First-principles data

Be2Zn3Se5 (R3m) by GGA-PBEsol (remark: without LO-TO splitting) → highest zone-center phonon 543 cm⁻¹
Ba-Ni compound BaNi3 (#166), uniaxial [0001] strain of -1% by r²SCAN (remark: without LO-TO splitting) → highest zone-center phonon 262 cm⁻¹
ordered Hg0.75Zn0.25S0.25Te0.75 (#160), under biaxial strain of +2.4% in the (11-20) plane, other dimensions fixed by SevenNet-0 (machine-learned potential) (remark: without LO-TO splitting) → highest zone-center phonon 244 cm⁻¹
iron rhodium germanide Fe3Rh4Ge (#123), external pressure of 8 GPa by GGA-PBEsol (remark: without LO-TO splitting) → highest zone-center phonon 286 cm⁻¹
Ru-Cu-Ag compound RuCu2Ag (#216) by HSE06 (remark: without LO-TO splitting) → highest zone-center phonon 202 cm⁻¹
cesium gold fluoride Cs2AuF (#166) by vdW-DF2 (remark: without LO-TO splitting) → highest zone-center phonon 164 cm⁻¹
ordered In0.5Al1.5Ru (#123) by GGA-PBEsol (remark: without LO-TO splitting) → highest zone-center phonon 436 cm⁻¹
kesterite Cu2ZnSnSe4 (I-4), +3% shear strain between [110] and [001] by PET-OMAD-S+D3(BJ) (machine-learned potential) (remark: without LO-TO splitting) → highest zone-center phonon 233 cm⁻¹; vs lab value: unstrained Cu2ZnSnSe4 (I-4): highest zone-centre phonon 236 cm⁻¹ (powder, Raman)
barium manganese arsenide BaMnAs (#129) by rVV10 (remark: without LO-TO splitting) → highest zone-center phonon 269 cm⁻¹
calcium tantalum oxide Ca2Ta2O7 (#227), -4.5% strain along [111], no Poisson relaxation by r²SCAN (remark: without LO-TO splitting) → highest zone-center phonon 985 cm⁻¹
indium gallium phosphide InGa6P7 (#160) by GGA-PBEsol (remark: without LO-TO splitting) → highest zone-center phonon 385 cm⁻¹
AgAlO2 (I-42d) by HSE06 (remark: without LO-TO splitting) → highest zone-center phonon 817 cm⁻¹; vs lab value: AgAlO2 (3-layer polytype, R-3m): highest zone-centre phonon 711 cm⁻¹ (powder, Raman)
Zr-Au-Cu-Sn compound ZrAuCuSn (#47) by PET-OMat-S (machine-learned potential) (remark: without LO-TO splitting) → highest zone-center phonon 210 cm⁻¹
InGa2BN4 (R3m) by SevenNet-l3i5 (machine-learned potential) (remark: without LO-TO splitting) → highest zone-center phonon 1130 cm⁻¹
Ba4N2HI (#166) by r²SCAN (remark: without LO-TO splitting) → highest zone-center phonon 714 cm⁻¹
Hf2GaC (R3m) by r²SCAN (remark: without LO-TO splitting) → highest zone-center phonon 602 cm⁻¹
yttrium boride Y2B (#166), using the Y2C cell parameters by rev-vdW-DF2 (remark: without LO-TO splitting) → highest zone-center phonon 440 cm⁻¹
ordered Mg0.5Zn0.5O (#164), external pressure of 20 GPa by GGA-PBEsol (remark: without LO-TO splitting) → highest zone-center phonon 719 cm⁻¹
L12 FePd3 (Pm-3m) by LDA (remark: without LO-TO splitting) → highest zone-center phonon 234 cm⁻¹
Mg-Zr-Ni compound MgZrNi2 (#38) by SevenNet-l3i5 (machine-learned potential) (remark: without LO-TO splitting) → highest zone-center phonon 268 cm⁻¹
Ti-Au-Ga compound TiAuGa (#216) by GGA-PBEsol (remark: without LO-TO splitting) → highest zone-center phonon 231 cm⁻¹
Ra2MgF6 (I4/mmm) by r²SCAN (remark: without LO-TO splitting) → highest zone-center phonon 554 cm⁻¹
cesium gold sulfide CsAu3S2 (#164) by GGA-PBEsol (remark: without LO-TO splitting) → highest zone-center phonon 340 cm⁻¹
BaSr2ZrAl2O9 (#164), -1% (0001) biaxial strain by PET-OMat-S (machine-learned potential) (remark: without LO-TO splitting) → highest zone-center phonon 759 cm⁻¹